DFT results

| Formula | Symmetry | lab value | Method | Result |
|---|---|---|---|---|
| BiInSn2Te5 | Cmc21 | - | r²SCAN + spin-orbit coupling | valence spin splitting 190 meV; valence spin splitting coefficient α 0.86 eV Å; conduction spin splitting 110 meV; conduction spin splitting coefficient α 1.3 eV Å |
| In4Se3S | Pmn21 | - | r²SCAN+rVV10 | mean Bader basin volume (In) 27.7 Å³; mean Bader basin volume (Se) 36.8 Å³; mean Bader basin volume (S) 30.4 Å³ |
| Pd4Ge | Cmmm | - | r2SCAN meta-GGA | elastic constant (C11) 219 GPa; elastic constant (C12) 127 GPa; elastic constant (C13) 148 GPa; elastic constant (C22) 228 GPa; elastic constant (C23) 131 GPa; elastic constant (C33) 214 GPa |
| CsAlH | R-3m | - | r²SCAN+rVV10 | electrons per atom (filled shells, Cs 5p) 5.9; band centre from the valence band top (filled shells, Cs 5p) -10.34 eV; electrons per atom (filled shells, Al 3p) 2.3; band centre from the valence band top (filled shells, Al 3p) -2.14 eV; electrons per atom (filled shells, H 1s) 1.3; band centre from the valence band top (filled shells, H 1s) -4.61 eV |
| TiVMo3 | Cmcm | - | r2SCAN meta-GGA | quadrupole coupling size (V) 0.842 MHz; highest NQR line (V) 0.175 MHz |
| CrAsO4 | Imma | - | r²SCAN+U | electrons per atom (filled shells, Cr 3d) 4.0; band centre from the valence band top (filled shells, Cr 3d) -2.21 eV; electrons per atom (filled shells, As 4s) 0.5; band centre from the valence band top (filled shells, As 4s) -9.27 eV; electrons per atom (filled shells, As 4p) 1.2; band centre from the valence band top (filled shells, As 4p) -5.47 eV |
| SrZnO2 | R-3m | SrZnO2 (Pnma): band gap 3.95 eV (nanostructure, optical absorption edge) | HSE06 hybrid DFT | calculated least direct gap 4.50 eV; calculated band gap with spin-orbit coupling 3.84 eV |
| NaAlUO5 | C2/c | - | r2SCAN meta-GGA | field gradient Vzz (Na) 1.65 ×10²¹ V/m²; field gradient's asymmetry (Na) 0.53; quadrupole coupling size (Na) 4.15 MHz; highest NQR line (Na) 2.17 MHz; field gradient Vzz (Al) -0.84 ×10²¹ V/m²; field gradient's asymmetry (Al) 0.82 |